non-SCC DFTB (tight binding) run on orthorhombic tridymite (SiO2) in C222_1, orthorhombic, -1% [001] uniaxial strain finished: atomic volume = 14 A^3/atom [lab value: unstrained SiO2 (C2221): volume 15.08 Å³/atom (diffraction)]
PET-MAD-S 1.6 (machine-learned potential) run on PtPdSi in Amm2 finished: frequency of the lowest Γ-point optical mode (negative values denote imaginary frequencies) = 43.96 1/cm
HSE06 run on ordered In0.25Ga0.75Te in P3m1, trigonal, at the lattice parameters of InGa3Se4 (remark: doubtful: the step to a band edge, which was taken from another method's bands, may not hold here) finished: calculated band gap = 0.4 eV
PBEsol run on CaLa2FeO6 in R-3, on the lattice of SrLa2FeO6 finished: net spin moment = 0.2 μ_B/atom
PBE+U run on Li1 Mn1 O4 Ti1 in C2/c, monoclinic finished: atomic volume = 11 A^3/atom
SevenNet-0 (machine-learned potential) run on Al2 As6 Ga5 Sb1 in R3m, rhombohedral finished: G_VRH = 23.84 GPa, Hill-averaged Young's modulus = 62.51 GPa, C11 = 90.37 GPa, C12 = 38.73 GPa, C13 = 35.19 GPa, C33 = 97.31 GPa
PBEsol run on Nb2 O6 Sr1 in P4/mmm, tetragonal, (001) in-plane biaxial strain of +2.25%, no out-of-plane cell relaxation (remark: without LO-TO splitting) finished: highest Γ-point phonon frequency = 828 1/cm
SevenNet-0 (machine-learned potential) run on CuAu-ordered In0.5Ga0.5Sb finished: atomic volume = 33 A^3/atom
PBEsol run on Al5 Ga1 N6 in P31m, trigonal finished: cell parameter a = 5.409 Å, unit cell dimension c = 5.025 Å, density = 3.764 g/cm3, ⟨d_NN⟩ = 1.895 Å, min. Al–1NN distance = 1.885 Å, longest Al bond length in the first coordination shell = 1.903 Å
PET-OMat-S+D3(BJ) (machine-learned potential) run on cubic Co3O4 finished: atomic volume = 9 A^3/atom [lab value: volume 9.43 Å³/atom (301 K, diffraction)]
PBEsol run on Cd2 O4 Sn1 Zn1 in P3m1, trigonal finished: atomic volume = 16 A^3/atom
PBEsol run on ordered Si0.5Ge0.5 in P-3m1, trigonal, (0001)-plane biaxial strain: +1.2% finished: atomic volume = 22 A^3/atom
PBE run on hexagonal WO3 in P6/mmm (remark: doubtful: it includes the strain energy of another functional's geometry) finished: energy difference ΔE with respect to the P21/c phase = 38.18 meV per atom
PBEsol run on SnC in P63mc finished: atomic volume = 16 A^3/atom
r²SCAN run on NbAg in Pmma, on the lattice of MoAg finished: electronic density of states near the Fermi level (within about 0.2 eV) = 0.531 states/eV per atom, average v_F = 5.076 10⁵ m/s
RPBE run on ordered In0.5Ga0.5S0.25Se0.75, 2D sheet, biaxially strained in plane by -1.5% (remark: doubtful) finished: conduction band minimum below the vacuum level = 3.6 eV
GFN1-xTB (tight binding) run on Co3 Ni2 Si10 in R-3m, rhombohedral, (11-20)-plane biaxial strain: -2.4% finished: total energy per atom referenced to zero strain = 9.816 meV per atom, mean in-plane stress (negative in compression) = -5.067 GPa
HSE06@PBE run on Ge1 Si11 in C2, monoclinic, +0.75% [100]/[010] shear strain finished: calculated band gap = 1.1 eV
PBE run on B1 Co1 in Cmcm, orthorhombic, +2.4% [100] uniaxial strain finished: frequency of the lowest Γ-point optical mode (negative values denote imaginary frequencies) = 179.1 1/cm
PBEsol run on AlGa3P4 in P-43m, -2.4% biaxial strain in the (001) plane finished: average electron effective mass = 0.31 m_e
HSE06@PBE run on InGa2N3 in Cm finished: calculated band gap = 1.8 eV
PBE run on ordered Hf0.5Zr0.5SiO4 in Pmm2, orthorhombic, at 7.5 GPa finished: calculated minimum direct energy gap = 2.518 eV
PET-MAD-S 1.6 (machine-learned potential) run on Mg1 O6 Zn5 in P3m1, trigonal finished: atomic volume = 12 A^3/atom
r²SCAN run on ordered Ge0.75Si0.25 in P3m1, trigonal finished: formation energy = 0.0 eV per atom